{"formula": "Li4Al2Ti5Nb4O25", "sg": "P1, #1", "xc": "r²SCAN", "shear modulus [GPa]": 69, "modulus of elasticity in tension [GPa]": 181}
{"formula": "Na2VO3", "sg": "Cmc21, #36", "xc": "r²SCAN+U", "shear modulus [GPa]": 36, "modulus of elasticity in tension [GPa]": 93}
{"formula": "La2Al3O6N", "sg": "P-421m, #113", "xc": "r²SCAN", "shear modulus [GPa]": 59, "modulus of elasticity in tension [GPa]": 155}
{"formula": "SrHoNiH5", "sg": "P21/m, #11", "xc": "r²SCAN", "shear modulus [GPa]": 38, "modulus of elasticity in tension [GPa]": 96}
{"formula": "Ba3ScTe5", "sg": "P63/mcm", "xc": "r²SCAN+rVV10", "shear modulus [GPa]": 20, "modulus of elasticity in tension [GPa]": 51}
{"formula": "CuAl4", "sg": "P4/nmm, #129", "xc": "r²SCAN", "shear modulus [GPa]": 52, "modulus of elasticity in tension [GPa]": 133}
{"formula": "TlCuO", "sg": "I-4m2", "xc": "r²SCAN+U", "shear modulus [GPa]": 12, "modulus of elasticity in tension [GPa]": 31}
{"formula": "Be4Te3S", "sg": "I-42m", "xc": "r²SCAN+rVV10", "shear modulus [GPa]": 48, "modulus of elasticity in tension [GPa]": 118}
{"formula": "V2Mo2O11", "sg": "C2", "xc": "r²SCAN+U", "shear modulus [GPa]": 43, "modulus of elasticity in tension [GPa]": 109}
{"formula": "AgCd2InS4", "sg": "I-4, #82", "xc": "r²SCAN+rVV10", "shear modulus [GPa]": 15, "modulus of elasticity in tension [GPa]": 42}
{"formula": "CrGeMoO6", "sg": "P42nm", "xc": "r²SCAN+U", "shear modulus [GPa]": 130, "modulus of elasticity in tension [GPa]": 332}
{"formula": "Er2HfS5", "sg": "C2/m, #12", "xc": "r²SCAN", "shear modulus [GPa]": 27, "modulus of elasticity in tension [GPa]": 68}
{"formula": "weberite-type La3TaO7", "xc": "r²SCAN", "shear modulus [GPa]": 72, "modulus of elasticity in tension [GPa]": 183}
{"formula": "AgCd2Te2I", "sg": "Cmc21, #36", "xc": "r²SCAN", "shear modulus [GPa]": 10, "modulus of elasticity in tension [GPa]": 28}
{"formula": "TlGeTe2", "sg": "P21/c, #14", "xc": "r²SCAN+rVV10", "shear modulus [GPa]": 10, "modulus of elasticity in tension [GPa]": 26}
{"formula": "Ir2Pt3P10", "sg": "P21/c", "xc": "r²SCAN", "shear modulus [GPa]": 137, "modulus of elasticity in tension [GPa]": 335}
{"formula": "ThSn2N", "sg": "P4/nmm", "xc": "r²SCAN+rVV10", "shear modulus [GPa]": 27, "modulus of elasticity in tension [GPa]": 72}
{"formula": "SrCdO2", "sg": "P3m1, #156", "xc": "r²SCAN", "shear modulus [GPa]": 23, "modulus of elasticity in tension [GPa]": 64}
{"formula": "CsHo2Te3", "sg": "P-3m1, #164", "xc": "r²SCAN", "shear modulus [GPa]": 22, "modulus of elasticity in tension [GPa]": 55}
{"formula": "3C-SiC", "sg": "F-43m", "xc": "r²SCAN", "shear modulus [GPa]": 203, "modulus of elasticity in tension [GPa]": 470, "lab value": "shear modulus = 192 GPa (zinc blende (3C, beta), quoted earlier experiment), Young's modulus = 420 GPa (β)"}
{"formula": "LiInSi", "sg": "F-43m, #216", "xc": "r²SCAN+rVV10", "shear modulus [GPa]": 47, "modulus of elasticity in tension [GPa]": 111}
{"formula": "Na9Tl3Bi4", "sg": "Pm-3m, #221", "xc": "r²SCAN+rVV10", "shear modulus [GPa]": 19, "modulus of elasticity in tension [GPa]": 46}
{"formula": "HfAl3", "sg": "I4/mmm, #139", "xc": "r²SCAN", "shear modulus [GPa]": 87, "modulus of elasticity in tension [GPa]": 208}
{"formula": "GaAl(H2S)BrCl5·H2O", "sg": "P1, #1", "xc": "r²SCAN+rVV10", "shear modulus [GPa]": 4, "modulus of elasticity in tension [GPa]": 11}
{"formula": "NaAu", "sg": "Fm-3m", "xc": "r²SCAN", "shear modulus [GPa]": 7, "modulus of elasticity in tension [GPa]": 18}
{"formula": "LaY3Sb4", "sg": "Pm-3m, #221", "xc": "r²SCAN", "shear modulus [GPa]": 38, "modulus of elasticity in tension [GPa]": 94}
{"formula": "Be3TeSe2", "sg": "Imm2, #44", "xc": "r²SCAN+rVV10", "shear modulus [GPa]": 52, "modulus of elasticity in tension [GPa]": 125}
{"formula": "Ir5Sn6Bi", "sg": "I4mm, #107", "xc": "r²SCAN", "shear modulus [GPa]": 67, "modulus of elasticity in tension [GPa]": 175}
{"formula": "Li5C16F3", "sg": "P321, #150", "xc": "r²SCAN", "shear modulus [GPa]": 87, "modulus of elasticity in tension [GPa]": 213}
{"formula": "Fe5AlSi4", "sg": "P4/mmm", "xc": "r²SCAN", "shear modulus [GPa]": 157, "modulus of elasticity in tension [GPa]": 391}
{"formula": "NaTlGa2Te3", "sg": "C2/m, #12", "xc": "r²SCAN+rVV10", "shear modulus [GPa]": 15, "modulus of elasticity in tension [GPa]": 38}
{"formula": "Zr2CI2", "sg": "P3m1, #156", "xc": "r²SCAN+D4", "shear modulus [GPa]": 28, "modulus of elasticity in tension [GPa]": 69}